DFT results

We ran PBEsol on Ru2ZrN (Cmmm) (remark: doubtful) and found that its mean Fermi velocity is 3.680 10⁵ m/s.
We ran r²SCAN on PtAu2 (C2/m) (+2.4% uniaxial strain along [100]) (remark: without LO-TO splitting) and found that its highest zone-center phonon is 154 cm⁻¹.
When W5Nb4 (C2/m) is calculated with PBEsol (remark: without LO-TO splitting), the highest zone-center phonon is 261 cm⁻¹.
We ran r²SCAN on chalcopyrite LiAlTe2 and found that its density is 3.978 g/cm³, its mean distance to the nearest neighbour is 2.665 Å, its lattice constant a is 6.389 Å, its lattice constant c is 11.83 Å and its mean distance from the Te site to its 4 nearest neighbours is 2.701 Å. When it is measured, a = 6.351, c = 11.691 Å.
When ZrSi2-type HfGe2 ((010) biaxial strain, ε = -1.5%) is calculated with optB88-vdW, the volume is 18.3 Å³ per atom. Experimentally, unstrained HfGe2 (Cmcm) has a volume of 18.03 Å³/atom (diffraction).
We ran HSE06 on Pd2CuSn (I4/mmm) (-1.5% biaxial strain in the (010) plane) (remark: without LO-TO splitting) and found that its highest zone-center phonon is 190 cm⁻¹.
When Na2Li2CaP2 (R-3m) is calculated with SG4 (remark: doubtful), the mean electronic relative permittivity is 8.034 and the long-wavelength refractive index (mean over directions) is 2.834.
When orthorhombic CuGeO3 (Pmma) is calculated with LDA (remark: not the ground state), the magnetic moment is 0.11 μB per atom.
We ran r²SCAN on BaLuO2Cl (P4mm) and found that its electron effective mass is 0.43 electron masses.
When Cd2Mg3S3Se2 (Imm2) is calculated with r²SCAN, the volume is 25.1 Å³ per atom.
We ran LDA on Cs2YbCl4 (I4/mmm) (+1.5% biaxial strain parallel to (001), zero out-of-plane strain) (remark: without LO-TO splitting) and found that its highest zone-center phonon is 252 cm⁻¹.
When LiAgPb2I6 (R3) is calculated with DSH, the calculated band gap is 3.55 eV.
We ran r2SCAN+SOC on Li3MoO3F3 (R3) and found that its calculated band gap is 4.44 eV.
When ZrCoAl5 (P4/mmm) is calculated with PBEsol, the phonon-limited resistivity at 300 K is 9.7 μΩ cm.
We ran HSEsol on IrNiCuAl (F-43m) and found that its density of states within about 0.2 eV of the Fermi level is 0.312 states/eV per atom and its mean Fermi velocity is 6.434 10⁵ m/s.
We ran HSEsol on ordered ScZr0.5Ti0.5Cu4 (I4/mmm) and found that its magnetic moment is 0.09 μB per atom.
We ran r²SCAN on InB4N3As2 (R3m) and found that its formation energy is 0.07 eV per atom.
When TiRuAl2 (F-43m) (+1.2% biaxial strain in the (001) plane) is calculated with PBE0, the calculated band gap is 1.56 eV.
We ran PBEsol on SnSi2 (I-4m2) ((001) biaxial strain, ε = +1%) and found that its energy relative to the unstrained cell is 1.659 meV/atom and its mean in-plane stress, positive in tension is 1.153 GPa.
We ran PET-OMAD-S (machine-learned potential) on V3MoSi2 (Cmmm) and found that its lowest optical phonon at the zone centre (negative if imaginary) is 136.9 cm⁻¹.
We ran LDA on Mn2FeGa (F-43m) (-2% biaxial strain in the (001) plane) (remark: doubtful) and found that its magnetic moment is 0.27 μB per atom. As measured, unstrained Mn2FeGa (tetragonal Heusler (D0_22-type), I4/mmm) has a saturation moment per atom of 0.1775 μB (5 K, magnetometry).
When Ga2AlAsSb2 (P3m1) (uniaxial strain ε = +2.25% along [0001]) is calculated with PET-OMat-S (machine-learned potential), the energy relative to the unstrained cell is 4.137 meV/atom and the uniaxial stress, positive in tension is 2.082 GPa.
We ran r2SCAN+rVV10 on WZrS2Se2 (P3m1) ((0001) biaxial strain, ε = +0.8%) (remark: without LO-TO splitting) and found that its highest zone-center phonon is 386 cm⁻¹.
We ran PET-OMAD-S+D3(BJ) (machine-learned potential) on WZ GaAs ((11-20) biaxial strain, ε = +1.5%) (remark: without LO-TO splitting) and found that its highest zone-center phonon is 261 cm⁻¹. In the lab, GaAs (P63mc) shows a highest zone-centre phonon of 267 cm⁻¹ (nanostructure, Raman scattering at room temperature).